Computed values

lambda-Ta$_{2}$O$_{5}$ (space group Pbam, No. 55), helium at an interstitial site (He$_{i}$) by DFT-r2SCAN (remark: in a cell of 28 atoms) -> E$_{bind}$ (single He interstitial) -0.79 eV, relaxation volume of one He interstitial 1.1 Å^3
Ca4 O12 Sn3 Ti1 (space group R$\bar{3}$, No. 148) by MS2 -> net spin moment 0.00 μB per atom
(1 1 1)-oriented Co3 Ga4 La1 surface (space group P4/mmm, No. 123) by DFT-r2SCAN -> E$_{surf}$ 1.31 J/m^2
Ba2CaTeO6 (space group Fm-3m) by DFT-HSE06 -> calculated minimum direct energy gap 5.22 eV
Al2 Cd1 P4 Si1 (space group Pc, No. 7) by DFT-HSE06 -> calculated electronic band gap 2.14 eV
Cu2 Na1 O4 Rb1 (space group Pnma, No. 62) by DFT-r2SCAN -> ΔH$_{f}$ -1.11 eV/atom
O12 Ta1 W1 Y5 (space group C2, No. 5) by DFT-r2SCAN -> volumetric mass density 6.56 g/cc, energy relative to competing phases 37 meV per atom, E$_{coh}$ 7.22 eV/atom
Al4 Ge1 Ir1 Lu1 Si1 (space group R3m, No. 160) by DFT-r2SCAN -> mean atomic volume 18.6 A^3/atom
Ag2 Cd1 Ge1 S4 (space group Pna2$_{1}$, No. 33) by r2SCANh -> calculated minimum direct energy gap 2.00 eV, calculated fundamental gap including spin–orbit effects 1.98 eV, volumetric mass density 4.77 g/cc, energy relative to competing phases -15 meV per atom; vs measured: band gap = 2.32 eV (UV/vis/NIR diffuse reflectance), density = 4.827 g/cm³ (orthorhombic, Pna2_1, X-ray density)
Na2 Se2 (space group P6$_{3}$/mmc, No. 194) by r2SCAN+rVV10 -> volumetric mass density 3.45 g/cc, energy relative to competing phases -13 meV per atom, E$_{coh}$ 2.91 eV/atom; vs measured: density = 3.35 g/cm³ (Li2O2 type)
Ag3VO4 (space group I-42m) by DFT-HSE06 -> calculated electronic band gap 2.02 eV
(2 1 0)-oriented N4 Ni1 O6 surface (space group Pc, No. 7) by r2SCAN+U+rVV10 (remark: perhaps lowered by a distortion) -> E$_{surf}$ 0.28 J/m^2
ordered Cd$_{0.25}$Zn$_{0.75}$P$_{2}$ (space group C2, No. 5) by G₀W₀@r2SCAN -> bandgap calculated with G0W0 2.09 eV
(0 3 1)-oriented Mo1 Se3 Te1 W1 surface (space group Pmn2$_{1}$, No. 31) by DFT-r2SCAN (remark: may be polar) -> E$_{surf}$ 0.68 J/m^2
Mo6 N36 Rb1 Si18 Ta3 (space group Amm2, No. 38) by DFT-r2SCAN -> ΔH$_{f}$ -1.15 eV/atom
($\bar{1}$ 3 1)-oriented Dy14 In2 O25 surface (space group P1, No. 1) by DFT-r2SCAN -> E$_{surf}$ 1.07 J/m^2
Ag3 Li1 O8 W2 (space group Pnnm, No. 58) by r2SCAN+U -> volumetric mass density 7.64 g/cc, energy relative to competing phases 7 meV per atom
Bi1 Na1 Ni1 O6 W1 (space group R3, No. 146) by DFT-HSE06 -> ΔH$_{f}$ -1.71 eV/atom
Al1 Be1 Li1 Se4 Zn1 (space group Pc, No. 7) by r2SCAN+rVV10 -> mean atomic volume 21.1 A^3/atom
RbTl3V2O7 (space group P3m1) by DFT-r2SCAN -> calculated electronic band gap 2.70 eV
(1 0 0)-oriented C1 Mg1 N2 surface (space group I$\bar{4}$2d, No. 122) by r2SCAN+rVV10 -> valence band maximum below the vacuum level 4.42 eV
Bi2 Mg1 O4 (space group P2$_{1}$/c, No. 14) by r2SCAN+rVV10 -> net spin moment 0.00 μB per atom
Ba2 Br2 H5 Na2 Rb1 (space group I4/mmm, No. 139) by DFT-r2SCAN -> incompressibility 24 GPa
Al4 Au1 Cu5 Ga2 O12 (space group P2/m, No. 10) by DFT-r2SCAN -> mean atomic volume 10.4 A^3/atom